{"compound": "Ga3NPAs", "space_group": "P3m1", "method": "TPSS", "density of states within about 0.2 eV of the Fermi level [states/eV per atom]": 0.079}
{"compound": "Lu2ScAlO6", "space_group": "I4/m", "system": "under 3 GPa pressure", "method": "r²SCAN", "calculated smallest direct gap [eV]": 4.140}
{"compound": "Mo3Ir3Ge2Si", "space_group": "P-6", "method": "DFT-LDA", "density of states within about 0.2 eV of the Fermi level [states/eV per atom]": 0.897}
{"compound": "CsLiAu2Cl6", "space_group": "I-4m2", "method": "SevenNet-0 (machine-learned potential)", "lowest optical phonon at the zone centre (negative if imaginary) [cm⁻¹]": -188.0}
{"compound": "InGaTe2", "system": "isolated sheet", "method": "PBE+D3(BJ)", "remark": "doubtful", "ionization potential [eV]": 5.33}
{"compound": "GeSi2C2Sn", "space_group": "Imm2", "system": "under 3 GPa pressure", "method": "DFT-LDA", "volume [Å³/atom]": 14.5}
{"compound": "In2NTe", "space_group": "R-3m", "method": "GGA-PBE", "density of states within about 0.2 eV of the Fermi level [states/eV per atom]": 0.397, "mean Fermi velocity [10⁵ m/s]": 6.891}
{"compound": "SrCaRu2O6", "space_group": "I-42m", "method": "SCAN", "density of states within about 0.2 eV of the Fermi level [states/eV per atom]": 0.812}
{"compound": "NaAuC2N2", "space_group": "R-3", "method": "r2SCAN+rVV10", "electron effective mass [m_e]": 0.22}
{"compound": "In2Mn2N3Cl3", "space_group": "P-6m2", "method": "PET-OMat-S (machine-learned potential)", "shear modulus (Hill average) [GPa]": 12.55, "Young's modulus (Hill average) [GPa]": 35.42, "elastic constant C11 [GPa]": 114.7, "elastic constant C12 [GPa]": 104.0, "elastic constant C13 [GPa]": 32.58, "elastic constant C33 [GPa]": 77.12}
{"compound": "h-BN", "space_group": "P63/mmc", "system": "+1.5% biaxial strain in the (0001) plane", "method": "HSE06@PBE", "calculated smallest direct gap [eV]": 4.729, "measured": "BN (hexagonal layered, P63/mmc): smallest direct gap = 6.36 eV (film, 300 K, photocurrent excitation spectroscopy)"}
{"compound": "SnPb4Si", "space_group": "P3m1", "system": "under 3 GPa pressure", "method": "GGA-PBE", "change in volume [%]": -7.944}
{"compound": "rhombohedral lanthanum aluminate", "space_group": "R-3c", "system": "+0.75% uniaxial strain parallel to [11-20]", "method": "PBE0", "calculated band gap [eV]": 5.99, "measured": "unstrained LaAlO3 (perovskite, R-3c): band gap = 5.6 eV"}
{"compound": "Pt2IrIn", "space_group": "P4/mmm", "method": "GGA-PBEsol", "formation energy [eV/atom]": -0.17}
{"compound": "In7PAs6", "space_group": "R3", "method": "r2SCAN+D3(BJ)-ATM", "volume [Å³/atom]": 27.8}
{"compound": "HfCo6Ge6", "space_group": "P6/mmm", "method": "GGA-PBE", "lattice constant a [Å]": 5.054, "lattice constant c [Å]": 7.771}
{"compound": "Ba2ScTaO6", "space_group": "Pmm2", "method": "B3LYP", "calculated smallest direct gap [eV]": 2.941, "measured": "Ba2ScTaO6 (Fm-3m): band gap = 4.66 eV (powder, diffuse reflectance)"}
{"compound": "CaMgS2", "space_group": "R-3m", "system": "constrained to the SrMgS2 lattice", "method": "GGA-PBEsol", "calculated smallest direct gap [eV]": 3.040}
{"compound": "LaIrSi3", "space_group": "I4mm", "method": "GGA-PBE", "volume [Å³/atom]": 18.3, "measured": "volume = 18.04 Å³/atom (diffraction)"}
{"compound": "2H-tungsten diselenide", "system": "+1.5% (0001) biaxial strain", "method": "GGA-PBE", "hole mass (harmonic mean over directions) [m_e]": 0.820, "measured": "WSe2 (monolayer, P63/mmc): hole mass = 0.45 m_e (monolayer, temperature dependence of Shubnikov-de Haas oscillation amplitude)"}
{"compound": "CoNiCu", "space_group": "C2", "method": "GGA-PBEsol", "density of states within about 0.2 eV of the Fermi level [states/eV per atom]": 1.197, "spin polarisation near the Fermi level [%]": -72.83, "largest spin moment on one atom [μB]": 1.631}
{"compound": "gallium telluride (GaTe)", "system": "isolated sheet", "method": "SCAN", "hole mass (harmonic mean over directions) [m_e]": 1.827}
{"compound": "SbNiO3", "space_group": "R-3c", "method": "GGA-PBEsol", "volume [Å³/atom]": 10.5}
{"compound": "ScIn2AlO6", "space_group": "Cm", "method": "MACE-MPA-0 (machine-learned potential)", "formation energy [eV/atom]": -2.47}